First-principles data

Task: estimate the SevenNet-0 (machine-learned potential) result for La2O6W in P212121 (-1% uniaxial strain parallel to [010]).
Answer: volume 15 Å³ per atom
Measurements on unstrained La2O6W (Pmn21) find a volume of 15.04 Å³/atom (298 K, diffraction).

Task: estimate the PBEsol result for HfN2W in P-6m2.
Answer: density of states within about 0.2 eV of the Fermi level 0.296 states/eV per atom and mean Fermi velocity 2.699 10⁵ m/s

Q: What does SevenNet-0 (machine-learned potential) give for C6HfSi5 in P3m1?
A: The lowest optical phonon at the zone centre (negative if imaginary) is 56.21 cm⁻¹.

Q: What does HSE06@PBE give for α-MoO3 in Pnma?
A: The theoretical band gap is 3.3 eV.
When it is measured, the optical gap is 3.05 eV (approximate).

Q: What does PBEsol give for HgO6Pt3 in Cmmm (remark: without LO-TO splitting)?
A: The top optical phonon is 677 cm⁻¹.

Q: What does PBE give for AlInN4Sc2 in Cmmm (remark: doubtful)?
A: The mean electronic relative permittivity is 10.11 and the long-wavelength refractive index (mean over directions) is 3.179.

Q: What does revTPSS give for C4HfNbTa2V2 in Pm?
A: The volume is 12 Å³ per atom.

Q: What does PBEsol give for BiBrO in Pnma (+0.75% biaxial strain parallel to (001)) (remark: without LO-TO splitting)?
A: The top optical phonon is 476 cm⁻¹.

Q: What does SCAN give for C4Ge3Si7 in R3m (at 0.5 gigapascals)?
A: The density of states within about 0.4 eV of the Fermi level is 0.239 states/eV per atom.

Q: What does BLYP give for Mn2OSe in R-3m?
A: The net moment is 0.0 μB per atom.

Q: What does rev-vdW-DF2 give for PtSe6SnV in P3m1 (+1% uniaxial strain parallel to [11-20])?
A: The density of states within about 0.2 eV of the Fermi level is 0.371 states/eV per atom, the spin polarisation near the Fermi level is 70.25 %, the largest spin moment on one atom is 1.433 μB, the energy relative to the unstrained cell is 0.518 meV/atom and the uniaxial stress, positive in tension is 0.752 GPa.

Task: estimate the r²SCAN+D3(BJ) result for ideal beta-cristobalite GeO2 in Fd-3m.
Answer: volume 21 Å³ per atom
Measurements on GeO2 (P42/mnm) find a volume of 9.21 Å³/atom (diffraction).